Simulation summary

Within r2SCAN+rVV10, monoclinic ordered Hf₀.₂₅Ti₀.₇₅TaCr (P2/m) is found to have a near-Fermi-level density of states (DOS, window half-width ≈ 0.4 eV) of 0.936 states/eV per atom.
Within mBEEF, rhombohedral Pd₃AuSb₈(0001) (R3̄) (d_slab = 7.5 Å) is found to have an electron work function of 4.88 eV.
tetragonal BaLa₃ (P4/mmm) was studied in PET-OMAD-S (machine-learned potential) (remark: doubtful: it relaxed to a cell whose proportions differ from the given one's by over 8%), where its lowest optical phonon frequency at Γ (imaginary shown as negative) equals -54.07 cm^-1.
An isolated sheet of trigonal Ca₂MnI₆ (P3̄1m) (2-layer) was studied in DFT-LDA, where its electron affinity (EA) equals 4.19 eV.
Within DFT (PBEsol), an Al_{Mg} center in tetragonal MgNiAu₆ (P4/mmm) (1 in every 4 substituted) is found to have a near-Fermi-level density of states (DOS, window half-width ≈ 0.4 eV) of 0.471 states/eV per atom.
Within HSE06 hybrid DFT, triclinic lithium cadmium borate (P1̄) is found to have a calculated lowest direct band-gap energy E_dir of 4.298 eV.
monoclinic Au₃Ag₈ (C2/m) was studied in AM05 (remark: doubtful: it includes the strain energy of another functional's geometry), where its ΔE_f equals -0.04 eV/atom.
tetragonal K₂NaSbO₄(100) (I4̄) (d_slab = 9.2 Å) was studied in DFT-LDA, where its valence band maximum below the vacuum level equals 5.98 eV.
A neutral Ga_{Zr} center (site 2 of 2) in hexagonal ZrCuGa (P6̄m2) (36-atom cell, μ_i = μ_i(pure element)) was studied in SevenNet-l3i5 (machine-learned potential), where its energy of formation equals 1.06 eV.
Sr4Mg4GaSn3 (Pm) was studied in PET-OMat-S (machine-learned potential), where its ΔE_f equals -0.50 eV/atom.
Within SCAN+rVV10, orthorhombic IrAg₂NiAl₄ (Fmm2) is found to have a near-Fermi-level density of states (DOS, window half-width ≈ 0.4 eV) of 0.270 states/eV per atom.
A neutral Nb_{Au} center in tetragonal Ta₃Nb₂Au (P4/mmm) (24-atom cell, μ_i = μ_i(pure element)) was studied in vdW-DF-cx (remark: doubtful: it includes the strain energy of another functional's geometry), where its energy of formation equals -0.01 eV.
orthorhombic silver selenogallate (Pna2₁) was studied in HSE06 hybrid DFT, where its density equals 5.525 g/cm^3, its average distance from each atom to its closest neighbor equals 2.474 Å, its unit cell dimension a equals 7.022 Å, its lattice constant b equals 8.442 Å, its c lattice constant equals 6.805 Å and its mean Se–neighbor distance (4 nearest neighbors) equals 2.546 Å. When AgGaSe2 (Pna21) is measured, a = 6.824, b = 8.346, c = 6.669 Å (nanostructure, powder XRD, on the paper's own axes). When AgGaSe2 (chalcopyrite, I-42d) is measured, the density is 5.7 g/cm³ (298 K).
A Na_{Li} center (9-fold site) in monoclinic lithium monophosphide (P2₁/c) (1 in every 32 substituted) was studied in r2SCAN+D4, where its substitution energy equals 0.52 eV.
orthorhombic BaGa₂Ge₂ (Cmcm) was studied in PET-MAD-S 1.6 (machine-learned potential), where its ΔE_f equals -0.49 eV/atom.
Within SCAN+rVV10, monoclinic ordered Zn₀.₃₇₅Cd₀.₆₂₅S (Pm) is found to have an electron effective mass of 0.16 mₑ.